Calculated properties

Task: estimate the r2SCAN meta-GGA result for an O atom (bonded to 1 In and 2 Ga at 1.86 to 2.34 Å) in a-InGaZnO4 (cooling rate 270 K/ps) (defect-free, melt-quenched sample 5) (remark: such values missed their lab check; a learned potential made the glass).
Answer: NQCC C_Q for ¹⁷O 4.62 MHz and electric-field-gradient (EFG) asymmetry η 0.62

Task: estimate the optB88-vdW//rev-vdW-DF2 result for MoF2 on I-precovered Mo(110) (6.2 I/nm²) (in-plane cell area 1.12 nm²) (remark: the same calculation in rev-vdW-DF2 missed its lab check on clean surfaces).
Answer: formation energy (reference species: Mo(s), HF(g), H2(g)) -0.82 eV and coverage-induced change in adsorption energy from the clean surface (positive if weaker) 1.35 eV

Task: estimate the scalar-relativistic ωB97M-V result for an isolated neutral Cs–Au atom pair (vs. Ecm, classical scattering on the repulsive part of V(r), lowest state found) (remark: not checked against measurements).
Answer: momentum-transfer cross section at 100 eV 5.89 Å², momentum-transfer cross section at 300 eV 3.92 Å², momentum-transfer cross section at 1000 eV 2.31 Å² and momentum-transfer cross section at 3000 eV 1.29 Å²

Q: What does HSE06-D3(BJ)//r2SCAN+rVV10 give for a neutral In atom on Ga's site in clean GaN(10-10) surface (A = 1.32 nm² per surface cell) (remark: r2SCAN+rVV10 missed its lab check)?
A: The segregation energy from the sixth atomic layer to the top atomic layer, negative if favourable is -0.21 eV, the E(layer 2) − E(layer 6) is 0.05 eV, the E(layer 3) − E(layer 6) is -0.11 eV and the E(layer 4) − E(layer 6) is 0.00 eV.

Task: estimate the ωB97M-V//PBE0-D3(BJ) result for the gas-phase reaction Al(N(CH3)2)2F → Al(N(CH3)2)2 + F (remark: not checked against measurements).
Answer: enthalpy of reaction at 298 K 672.2 kJ mol⁻¹

Task: estimate the RPBE//r2SCAN+rVV10 result for the reaction Cl* + H* → HCl(g) (recombinative desorption) at the two atoms of one dimer (Si-Cl and Si-H) on otherwise clean Si(001)-2×1 with one As atom occupying the closest equivalent top site that is not bonded to the site (A = 2.36 nm² per surface cell) (remark: not checked against measurements).
Answer: overall reaction energy, products separated 2.38 eV, ΔEr to the adsorbed product state, prior to desorption 2.52 eV and energy needed to release the adsorbed product into the gas phase -0.14 eV

Task: estimate the r2SCAN+rVV10 result for the reaction [C4H9S]* + MoCl5 → Cl* + [C4H9S]MoCl4 at a full inhibitor layer of butanethiol (bound by BuSH → C4H9S* + H*; 5.1 per nm²), less one molecule per cell, on bare TiSi2(001) in the C54 phase (A = 1.57 nm² per cell) (remark: not checked against measurements; the slab has a lower form).
Answer: reaction energy to the fully separated products, referenced to the separated reactants 0.08 eV

Task: estimate the PBEsol ΔSCF on r2SCAN+rVV10 geometries result for a surface Si atom (bonded to 3 Si, and to Al of the adsorbate; level with the adsorbate-free surface's top heavy atom) beside the adsorbed product of the step Si-H* + AlMe2(OiPr) → Si-AlMe(OiPr)* + CH4 on Si(100)-(2×1), with one H on each dimer atom (coverage 0.85 per nm²) (remark: its lab check passed, but had no case like this; the product may have lower forms).
Answer: binding energy Eb of the silicon 2p3/2 level with respect to the vacuum level of the surface without adsorbates (calibrated to one measured line) 103.85 eV and Si 2p3/2 CLS relative to the substrate component -0.14 eV

Task: estimate the r2SCAN+rVV10 result for the reaction Si-O + HCl → Si-Cl + H-O of one molecule with one Si-O bond in a-SiO2 with OH:Si = 1:6 (Si36O75H6 cell) (in the pre-reactive complex for attack at Si in 4-fold O coordination, at a typical 1.6 Å bond to a leaving O that links 2 Si at an angle of 150°) (remark: the glass is a bond-switching model).
Answer: d(Si–O) between the attacked and leaving atoms 1.60 Å, r(Si_attacked–Cl_molecule) 5.35 Å, separation between the incoming molecule's Cl and the transferred H 1.30 Å and distance between the leaving O and the transferred H 5.31 Å

Q: What does HSE06 ΔSCF on r2SCAN geometries give for an O self-interstitial (O_i) in alpha-alumina (#167) (charge 0, atom: Al with 7 O at 1.85 to 2.26 Å, 2.3 Å from the defect) (remark: such values missed their lab check, which had only other elements)?
A: The Al 2p binding energy shift with respect to the pristine bulk is 0.21 eV.

Task: estimate the r2SCAN meta-GGA result for diamond-cubic Ge (Fd-3m) with 3.12% of its atoms replaced by B (1.4×10²¹ cm⁻³) (periodically repeated neutral dopants, lattice constants fixed at the undoped r2SCAN values).
Answer: average relative change in lattice parameter for an unconstrained cell -0.983 % and linear lattice strain per unit dopant concentration -7.19 Å³

Q: What does r2SCAN meta-GGA give for a substitutional Tc impurity at the Hf site in monoclinic HfO2 (net spin moment: 3 μB for charge 0, 2 μB for charge -1) (remark: such values missed their lab check)?
A: The Franck–Condon relaxation energy in charge state 0 after a vertical transition from charge state -1 is 0.78 eV, the mean number of phonons emitted (Huang–Rhys factor) on relaxing in charge state 0 from the charge -1 geometry is 14, the 1D effective phonon energy ħΩ, charge 0, 0/-1 CCD is 46 meV, the Franck–Condon relaxation energy in charge state -1 after a vertical transition from charge state 0 is 0.76 eV, the mean number of phonons emitted (Huang–Rhys factor) on relaxing in charge state -1 from the charge 0 geometry is 14 and the 1D effective phonon energy ħΩ, charge -1, 0/-1 CCD is 45 meV.

Task: estimate the r2SCAN+rVV10 result for FE Hf0.5Zr0.5O2(111) (Pca2_1) between (111)-oriented platinum plates with no voltage across them (6 cation planes thick, ordered alloy, fcc Pt strained to fit the film, abrupt single-domain model, polarization counted from cubic fluorite, polarized from bottom to top, with one O vacancy in the outermost layer at the top interface, one per 45 Å², neutral cell, planes counted from the interface that the polarization points away from) (remark: not checked against measurements; an electrode reconstructed).
Answer: defect-induced band-edge shift in cation plane 1 (referenced to EF) -0.05 eV, defect-induced band-edge shift in cation plane 2 (referenced to EF) -0.09 eV, defect-induced band-edge shift in cation plane 3 (referenced to EF) -0.12 eV, defect-induced band-edge shift in cation plane 4 (referenced to EF) -0.13 eV, defect-induced band-edge shift in cation plane 5 (referenced to EF) -0.15 eV and defect-induced band-edge shift in cation plane 6 (referenced to EF) -0.07 eV

Q: What does PBEsol ΔSCF on r2SCAN+rVV10 geometries give for an N atom (in C11H24HfN3; bonded to 2 C and Hf; one of 2 alike) of reacted HfCp(NMe2)3 (turned into C11H24HfN3 (with H from the slab, on O)) on amorphous SiO2 with a surface OH density of 4.1 nm⁻² (adsorbate coverage of 0.69 per nm²) (remark: not checked against measurements; one small patch, and a learned potential made the glass; the surface is metastable, as it has a lower form; other products may be lower)?
A: The N 1s core-level shift relative to N bonded to 2 C and one Hf in gas-phase CpHf(NMe2)3 is -0.20 eV.

Q: What does scalar-relativistic CCSD(T) give for an isolated neutral He–Ag atom pair (energies in the center-of-mass system, collision at zero impact parameter, lowest state found) (remark: not checked against measurements)?
A: The distance of closest approach r0 at E = 1 eV is 1.746 Å, the distance of closest approach r0 at E = 3 eV is 1.417 Å, the distance of closest approach r0 at E = 10 eV is 1.126 Å, the distance of closest approach r0 at E = 30 eV is 0.883 Å, the distance of closest approach r0 at E = 100 eV is 0.632 Å and the distance of closest approach r0 at E = 300 eV is 0.4437 Å.

Q: What does r2SCAN+rVV10 give for polar orthorhombic (Pca21) HfO2 with Ca on 3.12% of the cation sites and compensating vacancies on 1.56% of the O sites (clamped to the polar phase's (111) plane at -2% biaxial strain, in its own lowest orientation, one quasi-random Hf31CaO63 cell) (remark: not checked against measurements)?
A: The shortest lattice parameter of the pseudocubic cell is 4.988 Å, the intermediate pseudocubic lattice parameter is 5.031 Å and the largest pseudocubic lattice parameter is 5.190 Å.

Task: estimate the r2SCAN meta-GGA result for Mn-doped Σ7 (321)[-111] symmetric tilt grain boundary in fcc Cu (substitutional at the most open Cu site, one solute per 0.96 nm²) (remark: this method missed its lab check).
Answer: solute binding energy relative to a substitutional site in bulk Cu, negative if bound -0.36 eV

Q: What does r2SCAN meta-GGA give for an isolated 0.9 nm thick (110) slab of W (tungsten) (#229) (4 atomic layers thick, [001] transport direction, T = 300 K) (remark: not checked against measurements)?
A: The ballistic electrical conductance per unit transverse length is 16.0 G₀/nm, the ballistic electrical conductance divided by cross-section area is 1.38 ×10¹⁵ S/m², the ratio of ballistic conductance per cross-sectional area to that of the bulk is 1.58 and the conductivity ratio σ/σ_bulk assuming equal, constant relaxation times is 1.35.

Q: What does DD-r2SCAN give for Cr on Si's site in beta-Si3N4 (P63/m) (net spin 3 μB at charge -1 and 4 μB at charge -2)?
A: The mass-weighted atomic displacement between the relaxed -1 and -2 charge states is 1.23 amu^½ Å and the largest single-atom relaxation between charge states -1 and -2 is 0.13 Å.

Q: What does r2SCAN meta-GGA give for the Cl-vacancy pair (ClC–VC) in 4H-silicon carbide (#186) (C(h)–C(h) pair, M = 1 μB (q = +2), M = 0 μB (q = +1), metastable at q = +2) (remark: such barriers missed their lab check, and real ones can be far lower)?
A: The height of the crossing point above the initial-state minimum in the configuration coordinate diagram, electron capture at q = +2 is 1.15 eV, the Marcus barrier for electron capture in charge state +2 is 0.74 eV, the classical hole capture barrier at charge +1 from the configuration coordinate diagram is 0.21 eV and the hole capture barrier from Marcus theory (initial charge state +1) is 0.11 eV.

Q: What does r2SCAN meta-GGA give for SrCo2Al9 (P6/mmm)?
A: The lattice parameter along the a axis is 7.850 Å and the lattice parameter c is 3.899 Å.
Measurements on it find a = 7.899, c = 3.916 Å (powder XRD).

Task: estimate the r2SCAN+rVV10 result for the reaction InCl3(PEt3)2* + 3 H* (on O) → In vacancy holding 3 H + InCl3(PEt3)2(g) at a top In atom (originally bonded to 5 O) on clean In2O3(111) slab with the bixbyite structure (surface area of 1.78 nm² per cell) (remark: not checked against measurements; a state may be metastable).
Answer: energy cost of releasing the etch product from the surface into the gas phase 2.87 eV

Task: estimate the r2SCAN molecular dynamics result for one impact of a neutral 36 eV Ar atom on (0001) surface of graphite (projectile launched perpendicular to the surface, aimed to miss one top-layer carbon atom by 0.70 Å and another by 0.72 Å, 0 K target, depths taken from the highest host atom, negative above it) (remark: one trajectory, not a mean).
Answer: depth of the impinging particle after 1 fs of simulation time -3.32 Å, depth of the impinging particle after 5.9 fs of simulation time -2.67 Å, depth of the impinging particle after 10.9 fs of simulation time -2.02 Å, depth of the impinging particle after 16.4 fs of simulation time -1.38 Å, depth of the impinging particle after 19 fs of simulation time -1.14 Å and depth of the impinging particle after 25.4 fs of simulation time -0.74 Å

Task: estimate the B3LYP-D4/C-PCM result for the first intermediate (INT1) of the Ge(SiH3)(OH)2-SiH3 + HF2⁻ reaction in water (Ge–Si bond cleavage, cluster model of SiGe) (3 further explicit waters, etchant at 1 mol/L, associative path; at this point: adduct).
Answer: Ge–Si distance to the leaving group 2.391 Å, Ge-F bond length (entering group) 2.205 Å and angle θ between the newly formed bond and the bond to the leaving group (LG) 81 degrees

Q: What does ωB97M-V without VV10//ωB97X-D3(BJ) give for gaseous ZnCl2(SMe2) (name: dichloro(dimethyl sulfide)zinc)?
A: The molecular dipole moment is 6.14 D.

Task: estimate the binary-encounter-Bethe (BEB) theory on Hartree-Fock orbitals with an ωB97M-V threshold result for gaseous SiH2F (name: fluorosilyl radical) (remark: not checked against measurements).
Answer: σ_ion (total, electron impact, 10 eV) 0.123 Å², σ_ion (total, electron impact, 12 eV) 0.360 Å², σ_ion (total, electron impact, 15 eV) 0.780 Å², σ_ion (total, electron impact, 20 eV) 1.65 Å², σ_ion (total, electron impact, 30 eV) 3.17 Å² and σ_ion (total, electron impact, 50 eV) 4.36 Å²

Q: What does vdW-DF2 give for NH on θ = 0.25 ML O (fcc hollows, 2×2) on Ir(111) (undissociated, 0.98 molecules/nm²) (remark: not checked against measurements)?
A: The adsorption energy, negative when adsorption is favourable is -3.55 eV.

Q: What does r2SCAN+rVV10 give for the reaction Si-Si + HF → Si-F + H-Si of one molecule with one Si-Si bond in a-Si:H (10% H, H12Si108 cell) (cleaving one typical 2.36 Å bond, attacked Si 4-fold and leaving Si 4-fold coordinated by Si, angles to the bond at the leaving atom 88°, 102° and 111°) (remark: a learned potential made the glass; some cells of the glass have a lower form)?
A: The zero-point shift in the energy of the molecular precursor state at the bond (free gas and empty glass as reference) is 0.02 eV.

Q: What does PBEsol + Boltzmann transport with a constant mean free path give for RbCu4Se3 (P4/mmm) (r2SCAN structure) (remark: the same calculation in r2SCAN missed its lab check; so anisotropic that a polycrystal's value can lie far from the mean)?
A: The apparent carrier concentration from the magnitude of the mean Hall coefficient at 295 K is 0.506 ×10²² cm⁻³ and the μH(295 K) per nm of mean free path is 3.69 cm²/Vs.

Task: estimate the one-shot HSE06 on r2SCAN+rVV10 orbitals and geometries result for an M-phase (P21/c) HfO2 (-111) film with 6 layers of metal ions and vacuum on both sides (bare, doped with 1 Al for Hf and 1 F for O per 44 Å² cell, dopants in the second cation layer) (remark: not checked against measurements; the k-mesh can miss a band edge).
Answer: IE (dopant-side face) 7.64 eV, energy from the valence band maximum to the vacuum level at the far face 7.60 eV, EEA at the dopant-side face 2.23 eV, electron affinity χ on the far side of the film 2.18 eV and computed energy band gap (counting any surface states) 5.41 eV

Q: What does PBE0-D3(BJ) give for the gas-phase reaction AlMe2Et → AlHMe2 + C2H4 (remark: the same calculation in ωB97M-V missed its lab check; the saddle lies below the separated products)?
A: The one-step enthalpy of the transition state relative to the reactants at 298 K is 122.8 kJ mol⁻¹ and the molar entropy of activation for one step at 298 K and 1 bar is -38 J/(mol K).

Q: What does one-shot HSE06 on r2SCAN+rVV10 orbitals and geometries give for a free-standing (110) film of 3 cation layers cut from non-polar orthorhombic (Pbcn) Hf0.5Zr0.5O2 (indexed on a 5.0 × 5.7 × 5.2 Å cell, Hf and Zr in alternate planes, bare) (remark: this method missed its lab check; the k-mesh can miss a band edge)?
A: The ionisation energy from the bulk band edge (mean of both faces) is 7.69 eV.